We ran r2SCAN on SrAu2O4 (space group I4_1/a) and found that its volume is 14.0 Å³/atom. As measured, it has a volume of 13.88 Å³/atom (diffraction).
We ran a learned potential, in random cells that it relaxed and DFT didn't on RhPtP (space group F-43m) (pair: Pt Rh) and found that its ordering energy by a learned potential is 6 meV per atom.
When infinite-layer SrFeO2 (space group P4/mmm) is calculated with r2SCAN, the density is 5.31 g/cm³, the energy above competing phases is 71 meV/atom and the cohesive energy is 5.28 eV/atom.
When BaAu2 (space group P6/mmm) is calculated with r²SCAN+rVV10, the formation energy is -0.77 eV/atom.
When LiNi2VO4 (space group Cmmm) is calculated with r²SCAN+U, the density is 5.46 g/cm³ and the energy above competing phases is 31 meV/atom.
When Zr3IrGa5 (space group P-62m) is calculated with r2SCAN, the formation energy is -0.74 eV/atom.
We ran HSE06 on KVBr6 (space group C2/c) and found that its theoretical least direct gap is 1.01 eV.
When YBiCu2S4 (space group P2/m) is calculated with r2SCAN, the magnetic moment is 0.00 μB/atom.
When CsBeBr3 (space group R3m) is calculated with r2SCAN, the theoretical band gap is 5.01 eV.
We ran r2SCAN on Ca8Si19O40F12 (space group P1) (remark: without LO-TO splitting) and found that its highest zone-center phonon is 1229 cm-1.
When BaPbO2 (space group C2/c) is calculated with r²SCAN+rVV10, the volume is 19.5 Å³/atom.
We ran a switching path (energies and Berry phases in r²SCAN+rVV10) on GaO(OH) (space group R3m) and found that its ideal switching field is 7.6 MV/cm.